When YMn2Ge2 (I4/mmm) is measured, the ordered moment is 2.23 μB (for Mn, 2 K, neutron powder diffraction). When YMn2Ge2 in I4/mmm is calculated with GGA-PBEsol, the near-Fermi-level density of states (DOS, window half-width ≈ 0.4 eV) is 0.590 states/eV per atom, the electron spin polarization in an energy window around E<sub>F</sub> is -14.53 % and the maximum site-projected spin moment is 2.013 μ_B.